Crystal, Symmetry, Case, Functional, Remark, Result, expt.
Ta2TiSi6, No. 21, -, MACE-MPA-0 (machine-learned potential), -, Voigt–Reuss–Hill shear modulus 149.0 GPa; Young's modulus E in the Hill approximation 365.4 GPa, -
MgZn3O4, No. 156, -, HSE06@PBE, -, calculated energy band gap 3.1 eV, "MgZn3O4 (alloy, P63mc): band gap = 3.83 eV (film, optical absorption)"
WMo3Se2Te6, No. 44, +1.5% shear deformation between [001] and [100], rVV10, -, total energy per atom referenced to zero strain 0.839 meV atom⁻¹; τ 0.705 GPa, -
Ni2SiO4, Fd-3m, -, MACE-MPA-0 (machine-learned potential), -, mean atomic volume 10 Å3/atom, "volume = 9.30 Å³/atom (296 K, diffraction)"
MgH2MoO5, P-1, -, GGA-PBE, -, calculated energy band gap 4.0 eV, -
HgCdSeTe, No. 25, fixed HgZnSeTe cell, r²SCAN, without LO-TO splitting, highest phonon wavenumber at q = 0 (without LO–TO splitting) 208 cm^-1, -
Ga6PAs3Sb2, Cm, -, PET-OMAD-S (machine-learned potential), -, heat of formation 0.0 eV atom⁻¹, -
TaNbW5Mo, No. 160, (0001) in-plane biaxial strain of -0.8%, r²SCAN, -, total energy per atom referenced to zero strain 3.015 meV atom⁻¹; direction-averaged in-plane stress σ_ip (positive for tension) -3.534 GPa, -
Bi4S3Te3, -, "freestanding sheet, uniaxial ΔL/L_0 = +3% along the in-plane direction orthogonal to a shortest lattice vector", GGA-PBE, doubtful, electron affinity (EA) 4.4 eV, -
barium cerium oxide (BaCeO3), No. 221, -, r²SCAN, -, calculated energy band gap 2.6 eV, "BaCeO3 (Pnma): optical gap = 3.1 eV (powder, onset of absorption edge, air-annealed, optical transmission)"
Ba2ZrSnO6, P4/mmm, -1% uniaxial strain along [001], GGA-PBEsol, -, average strain perpendicular to the loading direction 0.228 %, -
K2La2Si3O10, I4/mmm, -, GGA-PBEsol, -, harmonic mean of the directional hole effective masses 1.346 m0; Voigt–Reuss–Hill shear modulus 70.61 GPa; Young's modulus E in the Hill approximation 177.6 GPa; elastic constant C11 255.2 GPa; elastic constant C12 122.0 GPa, -
Ga2AlP2As, No. 156, -, r²SCAN, -, harmonic mean of the directional hole effective masses 0.211 m0, -
GeSi4C5, R3m, at 1 GPa, GFN1-xTB (tight binding), -, mean atomic volume 12 Å3/atom, -
lithium metaarsenate (LiAsO3), No. 167, -, MACE-MPA-0 (machine-learned potential), -, heat of formation -1.5 eV atom⁻¹, -
PtPdNi2Si4, No. 6, (100) in-plane biaxial strain of -2%, SCAN, -, density of states within about 0.2 eV of the Fermi energy 0.254 states/eV per atom, -
SnSi3Ge4, No. 160, (0001) in-plane biaxial strain of -1.5%, GGA-PBE, -, density of states within about 0.2 eV of the Fermi energy 0.083 states/eV per atom; total energy per atom referenced to zero strain 5.353 meV atom⁻¹; direction-averaged in-plane stress σ_ip (positive for tension) -2.276 GPa, -
K2TaSbO6, No. 123, pressurized to 10 GPa, GGA-PBE, doubtful, harmonic mean of the directional hole effective masses 1.189 m0, -
Sn2PbSiO8, No. 3, -, SevenNet-0 (machine-learned potential), -, mean atomic volume 12 Å3/atom, -
LaBiFe2O6, No. 155, (0001) in-plane biaxial strain of -2.4%, SevenNet-0 (machine-learned potential), -, mean atomic volume 12 Å3/atom, -
B2AlSb3, No. 20, -, r²SCAN, -, density 5.298 g cm⁻³; mean NN distance 2.359 angstrom; lattice parameter a 5.630 angstrom; unit-cell edge length b 16.56 angstrom; unit cell dimension c 5.566 angstrom; average nearest-neighbor distance at the 4-coordinate B site 2.332 angstrom, -
CdSn3Cu2O6, No. 99, (001) in-plane biaxial strain of -2.25%, LDA, -, magnetic moment 0.0 μ_B/atom, -
Sc2CS, No. 156, -, PET-OMat-S (machine-learned potential), -, lowest zone-centre optic mode frequency (negative when imaginary) 102.2 cm^-1, -
Th2SbN2, I4/mmm, -3% biaxial strain in the (001) plane, CHGNet 0.3.0 (machine-learned potential), -, lowest zone-centre optic mode frequency (negative when imaginary) 50.09 cm^-1, -
Pt3Sb, No. 139, +0.75% shear deformation between [100] and [001], GGA-PBEsol, -, total energy per atom referenced to zero strain 0.168 meV atom⁻¹; τ 0.418 GPa, -
Mg3Zn3SSe5, No. 156, -, RPBE, -, calculated smallest direct gap 1.918 eV, -
molybdenum(IV) sulfide (MoS2), No. 11, -, LAK, -, density of states within about 0.4 eV of the Fermi energy 0.277 states/eV per atom, -
LaSb, Fm-3m, on the lattice of ErSb, GGA-PBE, without LO-TO splitting, highest phonon wavenumber at q = 0 (without LO–TO splitting) 155 cm^-1, -
rock-salt AgBr, Fm-3m, at 4 GPa, r²SCAN, -, lattice parameter a 5.645 angstrom; density 6.932 g cm⁻³; mean NN distance 2.823 angstrom; shortest bond length from Ag to its first coordination sphere 2.823 angstrom; longest center-to-vertex distance in the Ag coordination polyhedron 2.823 angstrom; volumetric change -6.986 %, "AgBr (Fm-3m) at ambient pressure: density = 6.47 g/cm³ (single crystal, 293 K); AgBr (fcc, Fm-3m) at ambient pressure: a = 5.77 Å"
rocksalt cuprous iodide, -, -, PBE+D3(BJ), doubtful, density of states within about 0.2 eV of the Fermi energy 0.262 states/eV per atom, -
HfZr2GeS8, No. 25, -, r²SCAN, -, calculated smallest direct gap 0.422 eV, -
TaNbN, No. 156, +1% uniaxial strain parallel to [0001], GGA-PBE, -, density of states within about 0.2 eV of the Fermi energy 0.412 states/eV per atom; mean Fermi speed 6.096 10⁵ m/s; total energy per atom referenced to zero strain 1.137 meV atom⁻¹; uniaxial normal stress (compression negative) 2.658 GPa, -